Computed values

tetragonal LiCd₂GaS₄ (I4̄) by CHGNet 0.3.0 (machine-learned potential) -> cell volume per atom 23.3 A^3/atom
rhombohedral Fe₃Co₂Al₃ (R3m) by GGA-PBEsol -> cell volume per atom 11.1 A^3/atom
tetragonal CaC₄O₄ (I4₁/amd), -1.6% [100] uniaxial strain by r²SCAN -> cell volume per atom 13.4 A^3/atom
monoclinic AsSe (P2₁/c) by rev-vdW-DF2 -> cell volume per atom 26.0 A^3/atom; vs experiment: volume = 26.63 Å³/atom (diffraction)
orthorhombic Sr₂InBi₅ (Cmmm) by PET-OMat-S (machine-learned potential) -> cell volume per atom 32.3 A^3/atom
orthorhombic Nb₅Sn (Cmmm) by optB88-vdW -> cell volume per atom 18.9 A^3/atom
orthorhombic Mg₂Pb₃S₃Se₂ (Imm2), (001) biaxial strain, ε = -1% by PET-OMAD-S (machine-learned potential) -> cell volume per atom 23.4 A^3/atom
tetragonal Au₂PdIn (I4/mmm) by r²SCAN -> cell volume per atom 17.5 A^3/atom